Relaxed structures from a DFT study of cubic BN (F-43m) with Cd on 1.56% of the B sites (1.3×10²¹ cm⁻³); periodic array of neutral dopants, at the undoped r2SCAN lattice

They can include metastable forms, forms that only their symmetry keeps from distorting, and reference structures, such as a clean host or a free molecule. Many lattices were held, and may come from another functional.

A doped cell (63 B, 1 Cd and 64 N atoms, net moment 1 μB), relaxed in r2SCAN on the undoped crystal's lattice:
128
Lattice="0 7.2194 7.2194 7.2194 0 7.2194 7.2194 7.2194 0" pbc="T T T"
Cd 0 0 0
B 1.849 1.849 0.031
B 3.61 3.61 0
B 5.371 5.371 0.031
N 2.743 2.743 0.906
N 4.477 4.477 0.906
N 1.112 1.112 1.112
N 6.107 6.107 1.112
B 1.849 0.031 1.849
B 0.031 1.849 1.849
B 3.623 1.811 1.811
B 1.811 3.623 1.811
B 5.409 3.597 1.811
B 3.597 5.409 1.811
B 7.188 5.371 1.849
B 5.371 7.188 1.849
N 2.743 0.906 2.743
N 0.906 2.743 2.743
N 4.512 2.707 2.707
N 2.707 4.512 2.707
N 6.313 4.477 2.743
N 4.477 6.313 2.743
N 8.118 6.321 2.711
N 6.321 8.118 2.711
B 3.61 0 3.61
B 1.811 1.811 3.623
B 5.409 1.811 3.597
B 0 3.61 3.61
B 3.61 3.61 3.61
B 7.22 3.61 3.61
B 1.811 5.409 3.597
B 5.409 5.409 3.623
B 9.024 5.415 3.611
B 3.61 7.22 3.61
B 7.219 7.219 3.612
B 5.415 9.024 3.611
N 4.477 0.906 4.477
N 2.707 2.707 4.512
N 6.313 2.743 4.477
N 0.906 4.477 4.477
N 4.512 4.512 4.512
N 8.123 4.513 4.513
N 2.743 6.313 4.477
N 6.316 6.316 4.514
N 9.926 6.315 4.513
N 4.513 8.123 4.513
N 8.123 8.123 4.514
N 6.315 9.926 4.513
B 5.371 0.031 5.371
B 3.597 1.811 5.409
B 7.188 1.849 5.371
B 1.811 3.597 5.409
B 5.409 3.623 5.409
B 9.024 3.611 5.415
B 0.031 5.371 5.371
B 3.623 5.409 5.409
B 7.22 5.415 5.415
B 10.828 5.415 5.415
B 1.849 7.188 5.371
B 5.415 7.22 5.415
B 9.024 7.218 5.415
B 3.611 9.024 5.415
B 7.218 9.024 5.415
B 5.415 10.828 5.415
N 6.107 1.112 6.107
N 1.112 6.107 6.107
N 4.477 2.743 6.313
N 8.118 2.711 6.321
N 2.743 4.477 6.313
N 6.316 4.514 6.316
N 9.926 4.513 6.315
N 4.514 6.316 6.316
N 8.121 6.317 6.317
N 11.728 6.321 6.321
N 2.711 8.118 6.321
N 6.317 8.121 6.317
N 9.924 8.123 6.316
N 4.513 9.926 6.315
N 8.123 9.924 6.316
N 6.321 11.728 6.321
B 5.371 1.849 7.188
B 3.61 3.61 7.22
B 7.219 3.612 7.219
B 1.849 5.371 7.188
B 5.415 5.415 7.22
B 9.024 5.415 7.218
B 3.612 7.219 7.219
B 7.219 7.219 7.219
B 10.827 7.219 7.219
B 5.415 9.024 7.218
B 9.024 9.024 7.22
B 7.219 10.827 7.219
N 6.321 2.711 8.118
N 4.513 4.513 8.123
N 8.123 4.514 8.123
N 2.711 6.321 8.118
N 6.317 6.317 8.121
N 9.924 6.316 8.123
N 4.514 8.123 8.123
N 8.121 8.121 8.121
N 11.728 8.118 8.118
N 6.316 9.924 8.123
N 9.926 9.926 8.123
N 8.118 11.728 8.118
B 5.415 3.611 9.024
B 3.611 5.415 9.024
B 7.218 5.415 9.024
B 5.415 7.218 9.024
B 9.024 7.22 9.024
B 7.22 9.024 9.024
B 10.828 9.024 9.024
B 9.024 10.828 9.024
N 6.315 4.513 9.926
N 4.513 6.315 9.926
N 8.123 6.316 9.924
N 6.316 8.123 9.924
N 9.926 8.123 9.926
N 8.123 9.926 9.926
N 11.732 9.926 9.926
N 9.926 11.732 9.926
B 5.415 5.415 10.828
B 7.219 7.219 10.827
B 9.024 9.024 10.828
B 10.829 10.829 10.829
N 6.321 6.321 11.728
N 8.118 8.118 11.728
N 9.926 9.926 11.732
N 11.732 11.732 11.732
